Computed values

niobium monosulfide (NbS) (space group P63/mmc, #194), starting from the wurtzite structure | DFT-LDA | energy of formation: -0.69 eV per atom
C15H10O2 (space group P-1), at 4.5 GPa | GW (G0W0 from PBEsol) | theoretical band gap: 2.82 eV
Ba3 Ni1 O4 (space group R-3c, #167), uniaxial strain ε = +2% along [0001] | r²SCAN | lattice constant a: 7.788 Å | lattice constant c: 17.00 Å | density: 5.964 g/cm³ | mean distance to the nearest neighbour: 2.275 Å | shortest distance from Ba to its first shell of neighbours: 2.728 Å | longest distance from Ba to its first shell of neighbours: 2.924 Å
ordered TiSe1.5Te0.5 (space group P-6m2, #187) | r2SCAN+rVV10 | volume: 23.7 Å³ per atom
Cu1 F6 Rb1 (space group R-3, #148) | PET-MAD-S 1.6 (machine-learned potential) | bulk modulus: 17 GPa
LiCa2AgCl6 (space group R3), +2% biaxial strain in the (0001) plane, other dimensions held | r²SCAN | energy relative to the unstrained cell: 3.886 meV/atom | mean in-plane stress, positive in tension: 1.357 GPa
wurtzite lithium bromide | optB88-vdW | hole mass (harmonic mean over directions): 1.148 m_e
Ni4InSn2Sb (space group Pmm2) | r2SCAN+rVV10 | volume: 16.0 Å³ per atom
Ga1 Se2 Te2 Tl1 Zn1 (space group C2, #5) | GGA-PBEsol | volume: 28.9 Å³ per atom
Mn2FePt9 (space group P-3m1) | rVV10 | density of states within about 0.4 eV of the Fermi level: 0.849 states/eV per atom | spin polarisation near the Fermi level: 1.35 % | largest spin moment on one atom: 3.685 μB
ZnGaAsS (space group R3m), -1.6% biaxial strain in the (0001) plane | WC | theoretical band gap: 0.79 eV
Fe2 Mn3 Ni2 Rh1 (space group R3m, #160) | PET-OMat-S (machine-learned potential) | lowest optical phonon at the zone centre (negative if imaginary): 51.87 cm⁻¹
MgMn2NbO6 (space group P1) | HSE12 | lowest optical phonon at the zone centre (negative if imaginary): 149.9 cm⁻¹
La2 Ni1 Pb2 Pd1 (space group P-6m2, #187) | PET-OMat-S (machine-learned potential) (remark: without LO-TO splitting) | top optical phonon: 153 cm⁻¹
In7NAs6 (space group R3m), -1.6% biaxial strain in the (0001) plane | N12 | theoretical band gap: 0.00 eV
Hg1 S1 Te1 Zn1 (space group R3m, #160) | GGA-PBEsol | elastic constant C44: 17.26 GPa | Poisson's ratio (Hill average): 0.334 | longitudinal speed of sound in a polycrystal: 3.514 km/s | transverse speed of sound in a polycrystal: 1.754 km/s | elastic Debye temperature: 196.3 K
ScPt5Sb (space group P4/mmm) | GGA-PBEsol (remark: without LO-TO splitting) | top optical phonon: 257 cm⁻¹
CdSiP2 (space group I-42d), -2.4% uniaxial strain along [110] | WC | hole mass (harmonic mean over directions): 0.286 m_e [measured: unstrained CdSiP2 (chalcopyrite, I-42d): hole mass 0.7 m_e]
Co2 Fe1 Ru5 (space group Cmmm, #65) | r²SCAN (remark: not the ground state) | density of states within about 0.2 eV of the Fermi level: 1.125 states/eV per atom | spin polarisation near the Fermi level: -6.37 % | largest spin moment on one atom: 2.957 μB
Co1 Cr1 F6 (space group R-3, #148) | r2SCAN+rVV10 (remark: doubtful: the run may have ended in a false, metastable or unconverged electronic or spin state) | density of states within about 0.2 eV of the Fermi level: 0.630 states/eV per atom | spin polarisation near the Fermi level: -100 %
Ir1 Pt5 (space group C2/m, #12), external pressure of 4 GPa | r²SCAN | density of states within about 0.2 eV of the Fermi level: 1.460 states/eV per atom
Al3 Cu2 Hf1 Ni1 Sc2 (space group Ima2, #46) | GGA-PBEsol | volume: 15.9 Å³ per atom
Ba5 Ga6 (space group P-6m2, #187) | r²SCAN | bulk modulus: 30 GPa
Ag2 Hg1 Se3 Si1 Te1 (space group Cm, #8), biaxially strained by -0.75% in the (010) plane | r²SCAN | energy relative to the unstrained cell: 0.701 meV/atom | mean in-plane stress, positive in tension: -0.531 GPa
Ge1 Pt1 Ti1 (space group P4/nmm, #129) | WC (remark: doubtful: it includes the strain energy of another functional's geometry) | energy of formation: -0.57 eV per atom
Al5 Cu3 Ni1 Rh1 (space group P4mm, #99), biaxially strained by +1% in the (100) plane | GGA-PBEsol | density of states within about 0.2 eV of the Fermi level: 0.311 states/eV per atom | mean in-plane stress, positive in tension: 1.270 GPa
C4 Co1 Hg1 N4 Se4 (space group I-4, #82) | GGA-PBEsol | volume: 21.6 Å³ per atom [measured: volume 21.00 Å³/atom (213 K, diffraction)]
Ca1 S1 Se1 Zn1 (space group R3m, #160) | GGA-PBEsol | volume: 26.3 Å³ per atom
Cu3 O5 Sr2 (space group Cmmm, #65), biaxially strained by +1% in the (010) plane | MACE-MPA-0 (machine-learned potential) | energy relative to the unstrained cell: 1.311 meV/atom | mean in-plane stress, positive in tension: 1.518 GPa
Ni3 Te4 (space group C2/m, #12) | r²SCAN | volume: 20.3 Å³ per atom
Al1 K1 Se2 (space group I4/mcm, #140), biaxially strained by +1.2% in the (001) plane | GGA-PBEsol | volume: 25.9 Å³ per atom
Cd3 Pb1 S3 Se1 (space group R3m, #160) | r²SCAN | mean electron mass: 0.29 electron masses